Q: What does r²SCAN+U give for monoclinic CoPdTiO6 (space group P2/c, monoclinic)?
A: The calculated band gap is 1.0 eV.

Task: estimate the DFT (r2SCAN) result for Zr2Nb2Al3 (space group P6/mmm).
Answer: magnetic moment 0.0 μB per atom

Q: What does DFT (r2SCAN) give for monoclinic GaZr2MoN5 (space group Pm, monoclinic)?
A: The density is 6.25 g/cm³, the energy above competing phases is 137 meV/atom, the cohesive energy is 5.96 eV/atom and the states at Fermi level is 0.01 per eV per atom.

Task: estimate the r²SCAN+rVV10 result for tetragonal Sr2Y2CP2 (space group I4/mmm, tetragonal).
Answer: density 4.10 g/cm³, energy above competing phases 55 meV/atom, cohesive energy 5.00 eV/atom and states at Fermi level 0.04 per eV per atom

Task: estimate the r²SCAN+U result for orthorhombic Mo2Si2O7 (space group Fdd2, orthorhombic).
Answer: volume 12 Å³ per atom

Q: What does DFT (r2SCAN) give for orthorhombic BeMnF6 (space group Imm2, orthorhombic)?
A: The density is 2.90 g/cm³, the energy above competing phases is 17 meV/atom and the cohesive energy is 4.44 eV/atom.

Q: What does DFT (r2SCAN) give for trigonal La2MoO6 (space group P-3, trigonal)?
A: The volume is 13 Å³ per atom.
In the lab, La2MoO6 (I-42m) shows a volume of 14.85 Å³/atom (diffraction).

Q: What does DFT (r2SCAN) give for rhombohedral HfTa2Si2N6 (space group R-3m, rhombohedral)?
A: The formation energy is -1.3 eV per atom.

Q: What does DFT (r2SCAN) give for the (116) surface of LaMnSiB3 (space group I4/mmm)?
A: The surface energy is 1.5 J/m².

Task: estimate the r²SCAN+rVV10 result for Fe4CoNiPd2Al8 (space group P4/mmm).
Answer: largest atomic moment 2.35 μB, magnetisation 0.13 T and size of the spin polarisation at Fermi level 7 %

Task: estimate the DFT (r2SCAN) result for EuTiCr3As5 (space group R-3m).
Answer: formation energy -0.7 eV per atom

Q: What does r²SCAN+U give for rhombohedral CdInSnMoO6 (space group R3, rhombohedral)?
A: The largest atomic moment is 1.80 μB and the lead of parallel spins over the best other order is -1.1 meV per magnetic atom.

Q: What does r²SCAN+rVV10 give for orthorhombic HfRu2Te6 (space group Pnnm, orthorhombic)?
A: The volume is 25 Å³ per atom.

Q: What does r²SCAN+U give for triclinic In3AlO6 (space group P-1, triclinic) (NSP calculation)?
A: The volume is 12 Å³ per atom.

Q: What does r²SCAN+rVV10 give for CrTeI (space group Pmmn)?
A: The volume is 30 Å³ per atom.

Task: estimate the DD-RSH-CAM result for tetragonal AlPO4 (space group I-42m, tetragonal).
Answer: calculated band gap 9.7 eV
Experiment gives AlPO4 (phase not stated) an optical gap of 8.1 eV.